{"compound": "Zn3V2O8", "space_group": "R-3m", "method": "LDA", "E_form [eV atom⁻¹]": -2.3}
{"compound": "Nb2Mo3Se10", "space_group": "Cm", "system": "sheet, 1 layer", "method": "MACE-MPA-0 (machine-learned potential)", "remark": "doubtful: it includes the strain energy of another functional's geometry", "E_form [eV atom⁻¹]": -0.8}
{"compound": "Mn2AuC", "space_group": "R-3m", "method": "GGA-PBEsol", "E_form [eV atom⁻¹]": 0.0}
{"compound": "Y3MnAl3SiGe", "space_group": "P-6", "method": "MACE-MPA-0 (machine-learned potential)", "E_form [eV atom⁻¹]": -0.6}
{"compound": "HfTiSi", "space_group": "P-62m", "method": "OFR2", "remark": "doubtful: it includes the strain energy of another functional's geometry", "E_form [eV atom⁻¹]": -0.8}
{"compound": "TiGeTe4", "space_group": "Cmc21", "method": "SevenNet-0+D3(BJ) (machine-learned potential)", "E_form [eV atom⁻¹]": -0.4}
{"compound": "In2AlTe4", "space_group": "I-42m", "method": "LDA", "remark": "doubtful: it includes the strain energy of another functional's geometry", "E_form [eV atom⁻¹]": -0.2}
{"compound": "SrCa2Au", "space_group": "P4mm", "method": "GGA-PBEsol", "E_form [eV atom⁻¹]": -0.4}
{"compound": "D023 ZrAl3", "space_group": "I4/mmm", "experiment": "formation enthalpy = -206 kJ/mol (at 298 K, by solution calorimetry)", "method": "GGA-PBEsol", "E_form [eV atom⁻¹]": -0.5}
{"compound": "Mg3AuZn2", "space_group": "P4/mmm", "method": "BEEF-vdW", "E_form [eV atom⁻¹]": -0.3}
{"compound": "Sr4InAu3N4", "space_group": "I4mm", "method": "rMS-RPBEl", "remark": "doubtful: it includes the strain energy of another functional's geometry", "E_form [eV atom⁻¹]": -0.1}
{"compound": "Sc4SiSe3", "space_group": "I4/mmm", "method": "GGA-PBEsol", "E_form [eV atom⁻¹]": -1.5}